First-principles data

In the lab, PtAs2 (Pa-3) shows a bulk modulus of 224 GPa (cubic pyrite, powder, synchrotron X-ray diffraction in diamond anvil cell). At the DFT (PBEsol) level, platinum diarsenide [Pa3̄] shows a bulk modulus of 155 GPa.
According to AM05, Sb substituting for Se (SbSe) in Li₄PbSe₂I₂ [P4/mmm] (12.5% Sb substitution) has a net spin moment of the cell of 0.995 μB and a largest spin moment on one atom of 0.204 μB.